First-principles data

| compound | symmetry | system | observed | method | remark | result |
|---|---|---|---|---|---|---|
| cubic NiTi2W | Fm-3m, no. 225 | +1% uniaxial strain along [001] | - | HSE06 | - | density of states within about 0.2 eV of the Fermi level 0.309 states/eV per atom; mean Fermi velocity 3.864 10⁵ m/s; energy relative to the unstrained cell 1.087 meV/atom; uniaxial stress, positive in tension 2.478 GPa |
| CaTiF6 | Fm-3m | - | - | DD-r2SCANH | - | calculated band gap 11.24 eV |
| HfCuPd3Zn | R3m | on the lattice of HfMn3CuZn | - | HSE06 | without LO-TO splitting | top optical phonon 541 cm-1 |
| rhombohedral CaGaIrZn | R3m, no. 160 | - | - | PBEsol | - | density of states within about 0.2 eV of the Fermi level 0.552 states/eV per atom; mean Fermi velocity 4.736 10⁵ m/s; shear modulus (Hill average) 24.40 GPa; Young's modulus (Hill average) 65.72 GPa; elastic constant C11 138.0 GPa; elastic constant C12 86.92 GPa |
| cubic FeO6Sr2Ta | Fm-3m, no. 225 | - | - | r2SCAN | not the ground state | highest zone-centre vibration of the computed cell 861.2 cm⁻¹; largest spin moment on one atom 4.077 μB |
| rhombohedral ordered CdSe0.5Te0.5 | R-3m, no. 166 | - | - | PBEsol | - | volume 24.6 Å³/atom |
| cubic AuCa2Pd | Fm-3m, no. 225 | +1% biaxial strain in the (110) plane, other dimensions held | - | HSE06 | - | lowest optical phonon at the zone centre (negative if imaginary) 42.36 cm⁻¹ |
| tetragonal Fe2PdPt | P4/mmm, no. 123 | +2.4% biaxial strain in the (001) plane, other dimensions held | - | vdW-DF | - | density of states within about 0.2 eV of the Fermi level 0.775 states/eV per atom; mean Fermi velocity 3.880 10⁵ m/s; spin polarisation near the Fermi level -62.73 %; largest spin moment on one atom 3.009 μB |
| TaPd6Sn | P4/mmm | - | - | HISS | without LO-TO splitting | top optical phonon 220 cm-1 |
| monoclinic Cd2HgMgTe4 | Pm, no. 6 | at 4 GPa | - | GLLB-SC | - | calculated smallest direct gap 1.405 eV |
| Ca2Zn3La | P4/mmm | - | - | r2SCAN | - | density 4.583 g/cm³; mean distance to the nearest neighbour 3.179 Å; lattice constant a 3.656 Å; lattice constant c 11.26 Å; mean distance from the Zn site to its first shell of neighbours 3.365 Å |
| tetragonal CaSe2Y | P4/mmm, no. 123 | - | - | PET-OMAD-S (machine-learned potential) | - | bulk modulus 71 GPa |
| rhombohedral PbSSeSn | R-3m, no. 166 | - | - | HSE06 | - | calculated band gap 0.22 eV |
| trigonal AlAs2In5Sb4 | P3m1, no. 156 | - | - | r2SCAN | - | volume 32.0 Å³/atom |
| BaGeAs2O8 | C2/m | -1% biaxial strain in the (001) plane | - | PBEsol | - | volume 13.7 Å³/atom |
| YVB4 | P6/mmm | - | - | PBEsol | - | energy of formation -0.74 eV/atom |
| AgC2N3 | Pnma | +2% biaxial strain in the (001) plane | unstrained AgC2N3 (Pnma): volume = 14.53 Å³/atom (diffraction) | PET-OMat-S+D3(BJ) (machine-learned potential) | - | volume 14.9 Å³/atom |
| MgAl2Te4 | P-42m | - | - | LDA | - | volume 30.6 Å³/atom |
| hexagonal Al4MgSr | P6/mmm, no. 191 | - | - | PBEsol | - | energy of formation -0.14 eV/atom |
| trigonal ordered Mg0.75Hg0.25O | P3m1, no. 156 | - | - | r2SCAN | - | energy of formation -2.20 eV/atom |
| orthorhombic GeNbSiTa | Pmm2, no. 25 | - | - | PBEsol | without LO-TO splitting | top optical phonon 375 cm-1 |
| tetragonal CaRh2Sc | P4/mmm, no. 123 | - | - | r2SCAN | - | resistivity from phonons at 300 K (in the basal plane) 3.399 μΩ cm; resistivity from phonons at 300 K (along c) 3.753 μΩ cm; electron-phonon coupling constant λ 0.100; electrons' mean free path at 300 K 37.14 nm |
| tetragonal AlGaNiZn | P4mm, no. 99 | - | - | r2SCAN | - | density of states within about 0.2 eV of the Fermi level 0.292 states/eV per atom; mean Fermi velocity 7.628 10⁵ m/s; Drude plasma energy (mean over directions) 6.632 eV; Drude plasma energy (in the basal plane) 7.240 eV; Drude plasma energy (along c) 5.208 eV; resistivity times mean free path, ρλ (mean over directions) 10.01 10⁻¹⁶ Ω m² |
| Sc2Tl2SSe3 | P3m1 | - | - | PBEsol | doubtful | mean electronic relative permittivity 10.39; long-wavelength refractive index (mean over directions) 3.224 |